Calculated properties

Task: estimate the HSE06+D3 result for triclinic C13H12Cl2N2OZn (space group P-1).
Answer: computed smallest direct gap 3.076 eV

Task: estimate the evGW0@PBEsol result for tetragonal SrCaSe4 (space group P4/nbm).
Answer: computed smallest direct gap 2.569 eV and median energy of the optical transitions 6.510 eV

Q: What does HSE06 give for orthorhombic AgPS (space group Pnma) (1.5 GPa)?
A: The computed smallest direct gap is 1.077 eV.

Task: estimate the SCAN result for monoclinic BaBiO3 (space group C2/m) (uniaxial [001] strain of +4.5%, laterally clamped).
Answer: computed smallest direct gap 1.027 eV

Q: What does r2SCAN give for rhombohedral AlGa3O6 (space group R3) (+3% equibiaxial strain in (0001))?
A: The computed smallest direct gap is 3.598 eV.
In experiments on Al0.5Ga1.5O3 (alloy, monoclinic beta, C2/m), the band gap is 5.15 eV (film, XPS energy loss onset).

Q: What does HSE06 give for orthorhombic Y3GaO6 (space group Cmc21)?
A: The computed smallest direct gap is 5.607 eV.
When Y3GaO6 (Cmc21) is measured, the band gap is 5.49 eV (powder, UV-visible absorption).

Q: What does PBEsol give for cubic HfSiO4 (space group F-43m) (-1.2% [110] uniaxial strain)?
A: The computed smallest direct gap is 4.888 eV.

Q: What does r2SCAN give for monoclinic HfPt2Se6 (space group C2/m)?
A: The computed smallest direct gap is 1.025 eV.